DFT results

With DFT (PBEsol), we obtain for orthorhombic Ce2N2Cl5 (Cmmm) (at 4 GPa) an average volume per atom of 23.2 A^3/atom.
Calculations on PbHg3Te4 (Amm2) (Amm2 order) with DFT (r2SCAN) yield an average volume per atom of 38.6 A^3/atom.
Calculations on orthorhombic ZrV5 (Cmmm) with DFT (PBEsol) yield an average volume per atom of 14.4 A^3/atom.
Calculations on tetragonal MoMnAs (P4/nmm) (+3% uniaxial strain along [100]) with PET-OMat-S (machine-learned potential) yield an average volume per atom of 15.7 A^3/atom.
With DFT (r2SCAN), we obtain for LaC2 (C2/c) an average volume per atom of 17.3 A^3/atom. Measurements on LaC2 (I4/mmm) find a volume of 16.95 Å³/atom (diffraction).
With DFT-LDA, we obtain for triclinic C5H12Cl2N4OZn (P-1) (at 3 GPa) an average volume per atom of 8.4 A^3/atom. In experiments on C5H12Cl2N4OZn (P-1) at ambient pressure, the volume is 11.14 Å³/atom (100 K, diffraction).
Calculations on rhombohedral Li3SbSSe3 (R3m) with DFT-LDA yield an average volume per atom of 28.1 A^3/atom.
With hybrid DFT (HSE06), we obtain for monoclinic La4TaAs2Te (P2/m) an average volume per atom of 30.6 A^3/atom.
Calculations on monoclinic La2Mo2Al2C (C2/m) with DFT (PBEsol) yield an average volume per atom of 20.0 A^3/atom.
With DFT (r2SCAN), we obtain for cubic RbCdCl3 (Pm-3m) an average volume per atom of 28.4 A^3/atom. As measured, RbCdCl3 (Pnma) has a volume of 26.90 Å³/atom (diffraction).
Calculations on MnAlSi (Pnma) with r2SCAN+rVV10 yield an average volume per atom of 11.8 A^3/atom.
Calculations on bcc Sr with PET-OMat-S (machine-learned potential) yield an average volume per atom of 53.8 A^3/atom. Experimentally, Sr (Fm-3m) has a volume of 56.32 Å³/atom (diffraction).
With SCAN, we obtain for MgZnSe2 (P4/mmm) an average volume per atom of 19.5 A^3/atom.
Calculations on tetragonal Ga3Al2As5 (I-4m2) (+1.5% uniaxial strain along [100]) with GFN1-xTB (tight binding) yield an average volume per atom of 23.2 A^3/atom.
Calculations on tetragonal W2Cu5Pt7Ni2 (I-42m) with EAM (force field) (remark: doubtful: it relaxed to a cell whose proportions differ from the given one's by over 8%) yield an average volume per atom of 13.5 A^3/atom.
Calculations on orthorhombic GaAlN2 (Pca21) with DFT (PBEsol) yield an average volume per atom of 10.9 A^3/atom.
Calculations on SnGe11Si2 (R3m) (at 4 GPa) with DFT (PBEsol) yield an average volume per atom of 21.9 A^3/atom.
Calculations on triclinic C10H6N2O4 (P-1) (at 4.5 GPa) with r2SCAN+D4 yield an average volume per atom of 8.3 A^3/atom. As measured, C10H6N2O4 (P-1) at ambient pressure has a volume of 10.78 Å³/atom (diffraction).
Calculations on tetragonal Pt8Cu (I4/mmm) with HISS yield an average volume per atom of 14.7 A^3/atom.
With rev-vdW-DF2, we obtain for orthorhombic NbS2 (Fmm2) an average volume per atom of 19.4 A^3/atom.
Calculations on trigonal RbCrS2O8 (P-3) with DFT (r2SCAN) yield an average volume per atom of 13.8 A^3/atom.
Calculations on InSbTe2 (C2/m) (at 4 GPa) with MS-PBEl yield an average volume per atom of 28.8 A^3/atom.
With hybrid DFT (HSE06), we obtain for tetragonal MgBeSi2As4 (I-4) (-1% biaxial strain in the (001) plane) an average volume per atom of 20.8 A^3/atom.
Calculations on orthorhombic MgZrPd2 (Cmmm) with DFT (PBEsol) yield an average volume per atom of 16.9 A^3/atom.
Calculations on orthorhombic TiCoRhSi (Cmmm) (+2% biaxial strain in the (001) plane) with DFT (r2SCAN) yield an average volume per atom of 13.0 A^3/atom.
Calculations on Li3TaSSe3 (R3m) with SevenNet-0 (machine-learned potential) yield an average volume per atom of 29.7 A^3/atom.
Calculations on AgCu2PSe4 (P-42m) with MACE-MPA-0 (machine-learned potential) yield an average volume per atom of 28.7 A^3/atom.
With DFT (PBEsol), we obtain for orthorhombic Zn2HgSSe2 (Cmc21) an average volume per atom of 23.3 A^3/atom.
Calculations on Mo2RhS2Se4 (P3m1) with r2SCAN+rVV10 yield an average volume per atom of 20.5 A^3/atom.
Calculations on monoclinic BaAu2BiSb (P21/m) with PET-OMat-S (machine-learned potential) yield an average volume per atom of 28.5 A^3/atom.
With hybrid DFT (HSE06), we obtain for rhombohedral V2Ru3Ir3 (R-3m) an average volume per atom of 13.4 A^3/atom.
Calculations on monoclinic Ta5Al (C2/m) (at 3 GPa) with HISS yield an average volume per atom of 17.5 A^3/atom.